* trigonal Ge3Si5 in P3m1, No. 156, (0001) plane strained biaxially by -1.5%: hybrid DFT (HSE06) calculated min. direct gap 1.538 eV
* Hf2TiS6, sheet, +1% biaxial strain in its plane: DFT (PBE) calculated min. direct gap 0.642 eV
* thortveitite-type In2Ge2O7 in C2/m, No. 12, under uniaxial strain of +2% in the [010] direction: HSE06@PBE calculated min. direct gap 3.694 eV [experiment: unstrained In2Ge2O7 (C2/m): band gap 4.43 eV]
* B7N6P in I-4m2: GFN1-xTB (tight binding) calculated min. direct gap 3.393 eV
* CsLiNb2O6 in R3m: PBE0@PBE calculated min. direct gap 5.588 eV
* rocksalt PbSe, under uniaxial strain of -3% in the [111] direction: GW (G₀W₀@PBE) calculated min. direct gap 0.547 eV [experiment: unstrained PbSe (rocksalt, Fm-3m): smallest direct gap 0.29 eV (300 K)]
* rocksalt AlN, (111) plane strained biaxially by +1.6%: GLLB-SC calculated min. direct gap 7.335 eV [experiment: AlN (F-43m): smallest direct gap 5.93 eV (film, spectroscopic ellipsometry)]
* BaSe in Fm-3m, on the lattice of BaTe: PBE0 calculated min. direct gap 3.826 eV [experiment: unstrained BaSe (NaCl type, Fm-3m): smallest direct gap 3.66 eV (single crystal, 2 K, direct gap at X point)]